DFT results

Ga2SiTe (I-42d) was studied in HSEsol, where its calculated E_gap equals 1.33 eV. ZnInGaO4 (Cm) was studied in r2SCAN, where its calculated E_gap equals 1.80 eV. When ZnInGaO4 (R-3m) is measured, the band gap is 3.27 eV (powder, optical gap).